HSE03 predicts that the (10-10) face of Mg5Bi (space group R32) (8.0 Å thick layer) (remark: doubtful: it includes the strain energy of another functional's geometry) has a surface formation energy of 0.56 J m-2. N12 gives the (101) face of SrMgZn (space group P4/nmm) (7.9 Å thick layer) a DOS within ~0.2 eV of EF of 0.787 states/eV per atom. r2SCAN gives the (110) face of Sc2NiAl (space group P4/mmm) (11.3 Å thick layer) a work function of 3.80 eV. rSCAN predicts that LaY3N4 (space group Pm-3m) (remark: doubtful: it includes the strain energy of another functional's geometry) has an enthalpy of mixing ΔH_mix from the Fm-3m end members LaN and YN of 81.08 meV/atom. LDA predicts that Ir_Si in silicon dioxide (space group P6_322) (1 of 12 replaced) has a total spin moment per cell of 1 μB and a largest single-site spin moment (m_max) of 0.535 μB. PBEsol gives MgAuBiTe3 (space group P2_1/m) a θD^el of 141.9 K. PBEsol gives S_P in Sr4PSe2 (space group Cmcm) (1 of 6 replaced) a substitutional energy of -1.01 eV. r2SCAN+rVV10 gives Si_Cu (next to 4 Al and 4 Cu) in D03 Cu3Al (1 of 24 replaced) a DOS within ~0.4 eV of EF of 0.249 states/eV per atom. PBEsol+SOC predicts that Cs2Rb2RhO4 (space group Cm) has a magnetic moment per atom of 0.33 μB per atom. r2SCAN gives neutral V_Ba in Ba4ScNb3O12 (space group Im-3m) (40-atom cell, chemical potentials of the pure elements) a formation energy E_f of 3.37 eV. PBE0-1/3 predicts that weberite (Na2MgAlF7) has a theoretical largest gap near EF of 10.87 eV and a theoretical gap between the highest occupied and lowest unoccupied levels of 10.87 eV. r2SCAN+D3(BJ) predicts that a 2D sheet of InGaSe3 (space group C2/m) (2 layers thick) has a mean NN distance of 2.468 Å, a height difference Δz between the highest and lowest atoms of 18.92 Å and a mean interlayer distance of 10.41 Å. PBEsol gives V2RhPd2 (space group I4/mmm) a volume of 13.6 Å³/atom. SevenNet-l3i5 (machine-learned potential) gives In8Si3GeO4 (space group C2) a volume of 22.8 Å³/atom. DD-r2SCANH predicts that As_Ge in Ge2N2O (space group Cm) (1 of 12 replaced) (remark: doubtful) has a theoretical largest gap near EF of 2.753 eV. r2SCAN predicts that the (110) face of Pt3CuAl2 (space group P4/mmm) (6.0 Å thick layer) has a surface formation energy of 1.72 J m-2. HSE06 predicts that a neutral Cu vacancy in LiCu3TiTe4 (space group P-43m) (36-atom cell, from the pure elements) (remark: doubtful: it includes the strain energy of another functional's geometry) has a formation energy E_f of 1.50 eV. rVV10 predicts that a 2D sheet of CaMgP2Se6 (space group R3) (4 layers thick) has an effective mass of electrons of 0.49 m0. r2SCAN predicts that Hf_Ti in alpha-TiPd (1 of 16 replaced) has a DOS within ~0.4 eV of EF of 1.048 states/eV per atom. rev-vdW-DF2 gives neutral V_W in NbWTe4 (space group P-3m1) (48-atom cell, chemical potentials of the pure elements) (remark: doubtful: it includes the strain energy of another functional's geometry) a formation energy E_f of 1.95 eV. r2SCAN predicts that Cs2RbScAt6 (space group Fm-3m) has an a-axis lattice constant of 12.98 Å. vdW-DF predicts that neutral V_Cd in Rb2CdZn2S4 (space group C2/m) (supercell size: 36 atoms) has a theoretical largest gap near EF of 2.378 eV and a theoretical gap between the highest occupied and lowest unoccupied levels of 0.000 eV. r2SCAN predicts that ordered BaSn2.75Ge0.25 (space group Imm2) has a mean Sn–neighbor distance (5 nearest neighbors) of 3.090 Å. r2SCAN gives a neutral Mg vacancy in MgZr2Rh (space group P4mm) (32-atom cell) a DOS within ~0.4 eV of EF of 0.614 states/eV per atom. HISS predicts that the (11-20) face of calcium nitride chloride (space group P6_3/mmc) (5.4 Å thick layer) (remark: doubtful: it includes the strain energy of another functional's geometry) has a surface formation energy of 1.06 J m-2. PET-OMAD-S (machine-learned potential) gives the (100) face of ordered Sc2S0.5Te2.5 (space group C2/m) (8.4 Å thick layer) a surface formation energy of 0.27 J m-2. r2SCAN gives a neutral Al-on-Cu antisite (next to 3 Al, 6 Cu and 3 Ni) in NiCu2Al2 (space group R3m) (35-atom cell) a DOS within ~0.4 eV of EF of 0.449 states/eV per atom. PBEsol gives the (100) face of AgHg2AlS4 (space group I-42m) (5.8 Å thick layer) a surface formation energy of 0.44 J m-2. SOGGA11 gives Al_Ni (site 2 of 5) in Mn2CoPtNi8 (space group P2/m) (with 12.5% aluminum) a DOS within ~0.4 eV of EF of 1.335 states/eV per atom, a spin polarization near the Fermi level of -1.40 %, a total spin moment per cell of 9.918 μB and a largest single-site spin moment (m_max) of 2.950 μB. r2SCAN predicts that potassium manganate(VII) (space group Pnma) has a volume of 15.7 Å³/atom. When KMnO4 (Pnma) is measured, the volume is 16.20 Å³/atom (diffraction). PBEsol gives gallium orthotantalate (space group I4_1md) a hole conductivity effective mass (directional harmonic mean) of 1.949 m0, a Voigt–Reuss–Hill shear modulus of 100.5 GPa, a Hill-averaged Young's modulus of 261.9 GPa, a single-crystal elastic constant C11 of 431.8 GPa and a single-crystal elastic constant C12 of 48.31 GPa. r2SCAN gives the (10-10) face of In3PAs2 (space group P-3m1) (10.2 Å thick layer) (remark: doubtful) a DOS within ~0.2 eV of EF of 0.480 states/eV per atom.